Nb3Ni9Al4 (Pm-3m) by GGA-PBE → net magnetic moment μ 0.00 Bohr magnetons per atom
orthorhombic Ra2MnO4 (Fmm2) by r²SCAN+rVV10 → D_calc 8.70 g/cm3, formation energy ΔEcp relative to the most competing phases 39 meV/atom, E_coh 5.19 eV per atom
monoclinic NaRuO2 (C2/m) by r²SCAN → D_calc 6.02 g/cm3, formation energy ΔEcp relative to the most competing phases 62 meV/atom, E_coh 4.57 eV per atom, D(EF) 0.11 per eV per atom
orthorhombic LaPtGe (Pnma) by r²SCAN → V/N 21.8 Å³/atom
CoAl2O4 (Fd-3m) by GGA-PBE → V/N 9.7 Å³/atom
LuAc2ScO6 (P21/c) by HSE06 → formation energy per atom -3.60 eV per atom
orthorhombic thallium tetrafluoroaluminate (Cmcm) by r²SCAN → D_calc 5.74 g/cm3, formation energy ΔEcp relative to the most competing phases 20 meV/atom, E_coh 4.77 eV per atom; vs measured: TlAlF4 (tetragonal, P4/mmm): density 6.09 g/cm³
tetragonal Tl2CuNiCl6 (P4/mmm) by r²SCAN → formation energy per atom -0.99 eV per atom
hexagonal TmMn6Sn6 (P6/mmm) by r²SCAN (remark: 4f moments left out) → net magnetic moment μ 0.00 Bohr magnetons per atom
rhombohedral La2CSe (R-3m) by GGA-PBE → formation energy per atom -0.99 eV per atom
Ni4Au2Si7 (C2/m) by r²SCAN → net magnetic moment μ 0.00 Bohr magnetons per atom
orthorhombic Ba4Fe4O11 (Cmmm) by r²SCAN → formation energy per atom -2.28 eV per atom
tetragonal AgGdS2 (I41md) by r²SCAN+rVV10 → V/N 22.1 Å³/atom; vs measured: AgGdS2 (P21): volume 22.65 Å³/atom (diffraction)
monoclinic palladium diphosphide (C2/c) by HSE06 → theoretical band gap 1.00 eV; vs measured: band gap 0.65 eV
monoclinic antimony(III) oxyfluoride (P2/c) by GGA-PBE → formation energy per atom -1.69 eV per atom
Ga3MoO6 (Cm) by r²SCAN+U → theoretical Eg (direct) 2.07 eV